{"compound": "Ti4Cu2O", "space_group": "Fd-3m", "system": "Cr replacing Ti (6-fold site), sublattice concentration 1/16", "method": "PBEsol", "density of electronic states g(E) within roughly 0.4 eV on either side of the Fermi level [states/eV per atom]": 0.912, "spin polarisation near the Fermi level [%]": -2.59, "total magnetic moment per cell [μB]": 1.254, "highest spin magnetic moment among all atomic sites [μB]": 0.466}
{"compound": "Au3Al3SeS5", "space_group": "Cm", "method": "HISS", "atomic volume [Å^3/atom]": 20}
{"compound": "Sn3S4Se2", "space_group": "C2/m", "system": "2D sheet, layer count 2", "method": "PET-MAD-S 1.6+D3(BJ) (machine-learned potential)", "energy of cleavage [J/m^2]": 0.3}
{"compound": "LiSrAs", "space_group": "Pnma", "system": "(010) surface, 9.0 Å film", "method": "MACE-MPA-0 (machine-learned potential)", "surface energy σ [J/m^2]": 0.7}
{"compound": "LaIrGe", "system": "(001) surface slab, thickness t ≈ 10 Å (ordered-cell indices), Y substitution at the outermost La sites", "method": "MS1", "density of electronic states g(E) within roughly 0.2 eV on either side of the Fermi level [states/eV per atom]": 0.499}
{"compound": "V2IrTe6", "space_group": "C2/m", "system": "(010) surface, 5.9 Å film", "method": "PBEsol", "net magnetic moment μ [μ_B/atom]": 0.0}
{"compound": "(10-10) Sc3IrGa2Al3 surface", "space_group": "P-62m", "system": "t_film = 23.0 Å", "method": "MGGAC", "density of electronic states g(E) within roughly 0.2 eV on either side of the Fermi level [states/eV per atom]": 0.375}
{"compound": "Hf2CoRh", "space_group": "P4/mmm", "method": "PET-OMat-S (machine-learned potential)", "atomic volume [Å^3/atom]": 17}
{"compound": "Co3Ni", "space_group": "P63/mmc", "system": "Pt substituting for Ni, 1 in 6", "method": "PBEsol", "substitution energy [eV]": 0.0}
{"compound": "HfGeO4", "space_group": "P4/nbm", "method": "WC", "computed maximum bandgap in the neighbourhood of the Fermi energy [eV]": 4.047, "computed highest occupied to lowest unoccupied eigenvalue gap [eV]": 4.047}
{"compound": "chalcopyrite MgSiP2", "experiment": "band gap 2.34 eV (chalcopyrite, UV-vis-NIR transmittance)", "method": "HSE06", "computed maximum bandgap in the neighbourhood of the Fermi energy [eV]": 1.987, "computed highest occupied to lowest unoccupied eigenvalue gap [eV]": 1.987}
{"compound": "LiBaGaP2", "space_group": "C2/m", "system": "(100) surface, 21.6 Å film", "method": "HSE06", "electron affinity (EA) [eV]": 2.5}
{"compound": "GeP", "space_group": "R3m", "system": "2D sheet, layer count 3", "method": "r2SCAN+D3(BJ)", "average nearest-neighbor distance ⟨d_NN⟩ [Å]": 2.334, "thickness between the outermost atoms [Å]": 20.02, "average layer spacing d_avg [Å]": 7.733}
{"compound": "CuRu4Ni3", "space_group": "P2/m", "method": "HSE12", "density of electronic states g(E) within roughly 0.4 eV on either side of the Fermi level [states/eV per atom]": 0.704}
{"compound": "Ta2TiC3", "space_group": "Pmmm", "system": "neutral Ta on the Ti site, 48-atom host supercell, chemical potentials taken from the elemental phases", "method": "PET-MAD-S 1.6 (machine-learned potential)", "E_f [eV]": 0.8}
{"compound": "Ga6Se5S", "space_group": "Cm", "method": "rVV10", "direction-averaged hole mass m_h (harmonic mean) [m_e]": 0.145}
{"compound": "thortveitite-type Sc2Ge2O7", "system": "Pb replacing Sc, 25% Pb doping", "method": "AK13", "total magnetic moment per cell [μB]": 0.972, "highest spin magnetic moment among all atomic sites [μB]": 0.305}
{"compound": "(100) CaLaZn surface", "space_group": "I4mm", "system": "t_film = 3.6 Å", "method": "SevenNet-l3i5 (machine-learned potential)", "surface energy σ [J/m^2]": 0.6}
{"compound": "(11-20) InB3N4 surface", "space_group": "P3m1", "system": "t_film = 4.1 Å", "method": "r2SCAN", "computed band-gap energy [eV]": 0.6}
{"compound": "Ba5Bi3", "space_group": "P63/mcm", "system": "K replacing Ba (14-fold site), sublattice concentration 1/20", "method": "PBEsol", "density of electronic states g(E) within roughly 0.4 eV on either side of the Fermi level [states/eV per atom]": 0.473}
{"compound": "Ti2W10Al3Cu", "space_group": "Fmm2", "method": "HSE06", "atomic volume [Å^3/atom]": 15}
{"compound": "Cu2AlGaBr8", "space_group": "C2", "method": "LDA", "m_e* [m_e]": 0.37}
{"compound": "Pb3CdSn3Te7", "space_group": "P1", "system": "neutral Te-on-Sn antisite (site 3 of 3), 28-atom cell", "method": "HSE06", "computed maximum bandgap in the neighbourhood of the Fermi energy [eV]": 0.583, "computed highest occupied to lowest unoccupied eigenvalue gap [eV]": 0.583}
{"compound": "NbCoAs", "space_group": "Pnma", "system": "(010) surface, 5.6 Å film", "method": "r2SCAN", "surface energy σ [J/m^2]": 2.1}